Calculated properties

chalcopyrite MgSiAs$_2$ was studied in DFT-PBEsol, where its volume equals 23.4 Å³ per atom.

ZnSiPSb [I212121] was studied in DFT-r2SCAN, where its volume equals 22.9 Å³ per atom.

MgCd3S4 [C2/m] was studied in OFR2, where its volume equals 19.3 Å³ per atom.

TaV$_2$Pd$_9$ [No. 164] was studied in DFT-HSE06, where its volume equals 14.9 Å³ per atom.

Within DFT-r2SCAN, D022 NbAl$_3$ (-0.8% (110) biaxial strain) is found to have a volume of 15.5 Å³ per atom.

In experiments on SiO2 (C2221) at ambient pressure, the volume is 15.08 Å³/atom (diffraction). Within DFT (LDA), orthorhombic tridymite (SiO$_2$) [No. 20] (at a pressure of 3 GPa) is found to have a volume of 11.9 Å³ per atom.

Within r2SCAN+SOC, VWCN [No. 156] (under uniaxial strain of -0.8% in the [11$\bar{2}$0] direction) is found to have a volume of 9.5 Å³ per atom.

Within PET-OMat-S (machine-learned potential), La2PtPdP2 [P-6m2] is found to have a volume of 21.2 Å³ per atom.

WMoS$_4$ [No. 160] was studied in DFT (LDA), where its volume equals 17.1 Å³ per atom.

In experiments on CsO3Cl (R3m), the volume is 19.67 Å³/atom (298 K, diffraction). CsO3Cl [R3m] was studied in DFT-HSE06, where its volume equals 20.6 Å³ per atom.

Within DFT-HSE06, TiNH [No. 216] is found to have a volume of 8.3 Å³ per atom.

Within DFT-r2SCAN, TiCu$_2$Pt [No. 99] is found to have a volume of 13.6 Å³ per atom.

half-Heusler ZrNiGe [No. 216] was studied in PET-OMat-S (machine-learned potential), where its volume equals 16.9 Å³ per atom.

Experimentally, Al (Fm-3m) has a volume of 16.41 Å³/atom (diffraction). hexagonal close-packed Al was studied in SevenNet-0 (machine-learned potential), where its volume equals 16.5 Å³ per atom.

Ca$_3$Al$_2$Te$_6$ [No. 146] (-3% (0001) biaxial strain) was studied in PET-OMAD-S (machine-learned potential), where its volume equals 35.2 Å³ per atom.

Hf2PdSi2 [Immm] (at 4.5 GPa) was studied in PET-OMat-S (machine-learned potential), where its volume equals 16.2 Å³ per atom.

Within MS-B86bl, Ba$_2$RuN$_2$ [No. 139] is found to have a volume of 23.0 Å³ per atom.

Experiment gives ZrTe (P-6m2) a volume of 23.68 Å³/atom (diffraction). ZrTe [No. 187] was studied in WC, where its volume equals 23.8 Å³ per atom.

Within PET-MAD-S 1.6 (machine-learned potential), HfVCN [Pmn21] is found to have a volume of 10.9 Å³ per atom.

Within PET-OMat-S (machine-learned potential), Hf$_2$Ta$_2$CN$_3$ [No. 99] is found to have a volume of 11.4 Å³ per atom.

Within r2SCAN+D3(BJ), Sn$_3$SSe$_5$ [No. 146] is found to have a volume of 25.8 Å³ per atom.

YAl3 [R-3m] was studied in DFT-r2SCAN, where its volume equals 19.1 Å³ per atom.

In experiments on unstrained WP (Pnma), the volume is 14.39 Å³/atom (diffraction). Within vdW-DF3-opt2, MnP-type WP [Pnma] (+1.5% biaxial strain in the (001) plane) is found to have a volume of 14.8 Å³ per atom.

Experimentally, Mo2N (I41/amd) has a volume of 11.76 Å³/atom (diffraction). Within optB88-vdW, Mo$_2$N [No. 194] is found to have a volume of 12.3 Å³ per atom.

Ca$_2$AuNi$_2$ [No. 71] was studied in DFT-PBEsol, where its volume equals 18.8 Å³ per atom.

Within DFT-PBEsol, Hf2SnGeO8 [Cmmm] is found to have a volume of 11.6 Å³ per atom.

BeCd$_2$ZnTe$_4$ [No. 82] was studied in DFT (LDA), where its volume equals 28.3 Å³ per atom.

Within DFT (LDA), Sc$_2$MgO$_4$ [No. 160] is found to have a volume of 11.7 Å³ per atom.

Within DFT-PBEsol, NbMoGe$_4$ [No. 12] is found to have a volume of 15.4 Å³ per atom.

elpasolite K$_2$LiAlH$_6$ was studied in DFT-PBEsol, where its volume equals 11.5 Å³ per atom.

Within vdW-DF-cx, Hf$_2$CN$_4$ [No. 164] is found to have a volume of 12.2 Å³ per atom.

Mg$_2$Zn$_3$SSe$_4$ [No. 160] (-0.8% (10$\bar{1}$0) biaxial strain) was studied in PET-OMat-S (machine-learned potential), where its volume equals 24.0 Å³ per atom.